Calculated properties

PBE gives SnSrS₃ (No. 160) (pressurized to 1 GPa) an average volume per atom of 24.2 Å³ per atom.
PBEsol gives GaIn₃P₄ (No. 160) ((0001) biaxial strain, ε = -2.4%) an average volume per atom of 23.2 Å³ per atom.
As measured, HgS (F-43m) has a volume of 25.05 Å³/atom (diffraction). PBEsol gives NaCl-type HgS an average volume per atom of 20.4 Å³ per atom.
PBEsol+D3(BJ) predicts that γ-InSe has an average volume per atom of 28.2 Å³ per atom.
PET-OMat-S (machine-learned potential) gives Al5InWO12 (P1) (+0.5% biaxial strain in the (001) plane) an average volume per atom of 10.0 Å³ per atom.
LDA predicts that Mn2Co4GeSb (R-3m) (-1% biaxial strain in the (0001) plane) has an average volume per atom of 11.6 Å³ per atom.
revPBE gives TiSiO₄ (No. 5) (under uniaxial strain of +1.5% in the [001] direction) an average volume per atom of 18.4 Å³ per atom.
PBE gives InCs₂SbBrCl₅ (No. 107) an average volume per atom of 37.6 Å³ per atom.